{"compound": "Cs2CuCl4", "space_group": "Pnma", "method": "B3LYP", "calculated bandgap energy [eV]": 2.76}
{"compound": "marcasite FeTe2", "space_group": "Pnnm", "system": "on the r2SCAN structure", "method": "LC-ωPBE", "calculated bandgap energy [eV]": 5.27, "experiment": "band gap 0.35 eV (electrical transport)"}
{"compound": "NaCl-type lithium iodide", "method": "r2SCAN, corrected for spin-orbit coupling", "calculated bandgap energy [eV]": 4.66, "experiment": "band gap 6.1 eV (rock salt, mostly low-temperature values)"}
{"compound": "rock-salt europium selenide", "method": "r2SCAN0", "calculated bandgap energy [eV]": 2.47, "experiment": "optical gap 1.78 eV (absorption edge)"}
{"compound": "strontium selenate", "space_group": "P21/c, #14", "system": "r²SCAN-relaxed geometry", "method": "QSGW", "calculated bandgap energy [eV]": 8.75}
{"compound": "fluorapatite (calcium fluoride phosphate)", "method": "PBE+D3", "calculated bandgap energy [eV]": 5.70}
{"compound": "AgBiP2Se6", "space_group": "R-3, #148", "method": "HSE06, corrected for spin-orbit coupling", "calculated bandgap energy [eV]": 1.84, "experiment": "band gap 1.6 eV (an indirect gap, at 20 K, by optical transmission, on a thin flake)"}
{"compound": "β-potassium chromate", "method": "optB86b-vdW", "calculated bandgap energy [eV]": 2.96}
{"compound": "cadmium chloride", "space_group": "R-3m, #166", "system": "structure relaxed with r2SCAN+rVV10", "method": "r2SCAN0", "calculated bandgap energy [eV]": 6.04, "experiment": "band gap 6.4 eV (single crystal, near-normal-incidence reflectance)"}
{"compound": "potassium tetraborate", "space_group": "P-1, #2", "method": "revPBE+D3", "calculated bandgap energy [eV]": 5.20}
{"compound": "lithium manganese phosphate", "space_group": "Pnma, #62", "method": "PBE0", "calculated bandgap energy [eV]": 6.11}
{"compound": "defect chalcopyrite mercury indium selenide", "system": "structure relaxed with r2SCAN+rVV10", "method": "B3LYP", "calculated bandgap energy [eV]": 1.69, "experiment": "band gap 1.45 eV"}